crystal & symmetry & system & functional & remark & result & expt. \\
\hline
Fe3O10P2 & C2/m, monoclinic & +1% [100] uniaxial strain & MACE-MPA-0 (machine-learned potential) & - & cell volume per atom 12.0 Å³ per atom & - \\
RuFe3Sn4 intermetallic & R3, rhombohedral & - & PBEsol & doubtful & E_f 0.07 eV atom⁻¹ & - \\
ordered In0.5Ga0.5Se & R3m, rhombohedral & - & PET-MAD-S 1.6+D3(BJ) (machine-learned potential) & - & E_f -0.65 eV atom⁻¹ & - \\
gallium aluminum sulfide GaAlS3 & Cc, monoclinic & biaxially strained by +1.5% in the (001) plane, cell otherwise fixed & PBEsol & - & orientationally averaged effective hole mass (harmonic average) 1.339 m_e; elastic strain energy 1.744 meV atom⁻¹; average in-plane normal stress (+ tensile, − compressive) 0.978 GPa & - \\
GaIn3SSe3 & P3m1, trigonal & - & LDA & - & cell volume per atom 26.4 Å³ per atom & - \\
magnesium gallium aluminum oxide Mg3GaAlO6 & R3m, rhombohedral & uniaxial ε_[0001] = +1.5%, ε_⊥ = 0 & r2SCAN & - & elastic strain energy 2.048 meV atom⁻¹; σ (uniaxial, tension positive) 4.014 GPa & - \\
PIN & Amm2, orthorhombic & biaxial ε_∥ = +1%, (100) plane & HSE06 & - & calculated band gap 3.87 eV & - \\
yttrium scandium antimonide YSc3Sb4 & R-3m, rhombohedral & - & optB88-vdW & doubtful: it includes the strain energy of another functional's geometry & E_f -1.05 eV atom⁻¹ & - \\
Pt2Ni2SiGe3 & Pm & - & PET-OMat-S (machine-learned potential) & without LO-TO splitting & highest Γ-point phonon frequency 366 cm⁻¹ & - \\
titanium tantalum carbide TiTaC2 & R-3m, rhombohedral & same cell size and shape as TiVC2 & PBEsol & - & electronic density of states near the Fermi level (within about 0.2 eV) 0.265 states/eV per atom; Fermi-surface average of v_F 7.347 10⁵ m/s & - \\
potassium fluoride & Fm-3m, cubic & uniaxial ε_[001] = +2%, ε_⊥ = 0 & PBE+D3(BJ) & - & lowest q = 0 optical phonon frequency ν_opt (minus sign if imaginary) 153.4 cm⁻¹; orientationally averaged electronic relative permittivity ε_r,∞ 1.972; mean long-wavelength refractive index 1.404; birefringence Δn (n_e − n_o) 0.000 & unstrained KF (Fm-3m): electronic permittivity 1.85; unstrained KF (cubic, Fm-3m): refractive index 1.362 (single crystal, at 589 nm, 298 K) \\
NaCl-type lutetium mononitride & - & - & rev-vdW-DF2 & - & electronic density of states near the Fermi level (within about 0.2 eV) 0.040 states/eV per atom & - \\
PbSe2O5 & P21/c & -1.5% uniaxial strain along [010], other dimensions held & r2SCAN & - & electron effective mass 1.65 m_e & - \\
zirconium ruthenium silicide ZrRuSi2 & P4/mmm, tetragonal & - & PBE & - & cell volume per atom 15.3 Å³ per atom & - \\
ordered AlP0.5As0.5 & R3m, rhombohedral & -1.5% [1-100] uniaxial strain & r2SCAN+D3(BJ) & - & calculated band gap 1.52 eV & - \\
tungsten titanium telluride WTi3Te8 & Imm2, orthorhombic & - & optB88-vdW & - & cell volume per atom 28.6 Å³ per atom & - \\
ordered MoS1.5Se0.5 & P3m1, trigonal & -2% [0001] uniaxial strain & GFN1-xTB (tight binding) & doubtful: it relaxed to a cell whose proportions differ from the given one's by over 8% & cell volume per atom 18.1 Å³ per atom & - \\
forsterite (dimagnesium silicate) & Pnma, orthorhombic & -0.8% [100] uniaxial strain & r2SCAN & - & orientationally averaged effective hole mass (harmonic average) 2.110 m_e; elastic strain energy 0.434 meV atom⁻¹; σ (uniaxial, tension positive) -1.479 GPa & - \\
Si3Ge5 & Pm & +2% biaxial strain in the (010) plane & Tersoff (force field) & - & elastic strain energy 9.508 meV atom⁻¹; average in-plane normal stress (+ tensile, − compressive) 3.417 GPa & - \\
manganese zinc lead carbide Mn6ZnPbC2 & P4/mmm, tetragonal & same cell size and shape as Mn6ZnGaC2 & WC & - & total magnetic moment per atom 0.80 μ_B/atom & - \\
Y3FeAs3 & Cmce & - & PBE & - & maximum atom-resolved spin moment 1.960 Bohr magnetons & - \\
ordered InSe0.5S0.5 & - & freestanding sheet, uniaxial strain of +4% in the sheet plane, transverse to the shortest primitive vector, no Poisson relaxation & PBEsol+D3 & doubtful & orientationally averaged effective hole mass (harmonic average) 2.637 m_e & - \\
HfSn3O6 & P4/mmm & - & SevenNet-0 (machine-learned potential) & without LO-TO splitting & highest Γ-point phonon frequency 739 cm⁻¹ & - \\
ordered Mg0.5Zn0.5O & P3m1, trigonal & -2.25% [11-20] uniaxial strain & PET-OMAD-S (machine-learned potential) & - & cell volume per atom 11.8 Å³ per atom & - \\
hafnium tin oxide Hf3SnO8 & P-4m2, tetragonal & - & PBE & - & calculated minimum direct band gap 2.632 eV & - \\
CSi9 & I-4m2, tetragonal & - & r2SCAN & doubtful: it includes the strain energy of another functional's geometry & E_f 0.17 eV atom⁻¹ & - \\
zircon-type ZrSiO4 & - & biaxial ε_∥ = -1.5%, (001) plane & PBEsol & - & orientationally averaged effective hole mass (harmonic average) 2.056 m_e; elastic strain energy 6.418 meV atom⁻¹; average in-plane normal stress (+ tensile, − compressive) -6.079 GPa & - \\
titanium aluminum boride TiAlB4 & Pmmm, orthorhombic & - & PET-OMat-S (machine-learned potential) & - & G_H 183.1 GPa; Hill Young's modulus E_H 429.2 GPa & - \\
thallium iron oxide Tl2Fe2O3 & P21/c, monoclinic & - & PBE+U & - & maximum atom-resolved spin moment 3.670 Bohr magnetons & - \\
CoCuSn2 intermetallic & Pnnm, orthorhombic & - & PBE & - & density 8.291 g/cm^3; average distance from each atom to its closest neighbor 2.584 angstrom; unit-cell edge length a 5.076 angstrom; lattice constant b 7.124 angstrom; length of lattice vector c 3.987 angstrom; ⟨d_NN⟩ (Co site, 8-fold coordination) 2.624 angstrom & - \\
ordered In0.5Ga0.5N & P-4m2, tetragonal & - & PBEsol & - & calculated band gap 0.29 eV & In0.5Ga0.5N (alloy, wurtzite, P63mc): band gap 1.75 eV (film, 295 K, optical absorption) \\
beta-InSe & P63/mmc & - & r2SCAN+rVV10+SOC & - & orientationally averaged effective hole mass (harmonic average) 0.215 m_e; G_H 15.03 GPa; Hill Young's modulus E_H 38.19 GPa; single-crystal elastic constant C11 69.96 GPa; single-crystal elastic constant C12 23.68 GPa & InSe (γ, R3m): hole mass 0.17 m_e (along c, photoluminescence) \\